Computed values

Q: What does an optimally tuned hybrid (PBE-based) give for CdS2O7 [P21/c]?
A: The tuned amount of Fock exchange in the short range is 36.7 % and the spread Ω of the Wannier function used in the optimal tuning is 0.87 Å².

Task: estimate the r²SCAN result for monoclinic Li₄ZrTiO₆ [C2].
Answer: E_form -2.9 eV per atom

Q: What does r2SCAN+U give for vacancy-ordered double perovskite cesium hexachloromolybdate(IV)?
A: The maximum local moment m_max is 1.46 μB, the magnetisation μ0M is 0.08 T and the energetic preference for ferromagnetism over the lowest-lying alternative ordering is 0.0 meV per magnetic atom.

Task: estimate the r2SCAN+rVV10 result for TaO2I [Cmcm].
Answer: volume 19 Å3/atom

Task: estimate the PBE result for tetragonal SrMnFe₃As₃ [P4/nmm].
Answer: E_form -0.4 eV per atom

Q: What does r2SCAN+rVV10 give for monoclinic (H₃O)Cl·H₂O [P2₁]?
A: The volume is 10 Å3/atom.
In experiments on H5ClO2 (P21/c), the volume is 9.90 Å³/atom (diffraction).

Q: What does r²SCAN give for LiC6 [P6/mmm]?
A: The D_calc is 2.22 g/cm^3, the E_compound − E_competing phases is 0 meV/atom, the cohesive energy Ec is 6.78 eV per atom and the DOS at the Fermi level is 0.15 per eV per atom.

Q: What does r2SCAN+rVV10 give for rhombohedral calcium stannate [R3̄]?
A: The E_form is -2.6 eV per atom.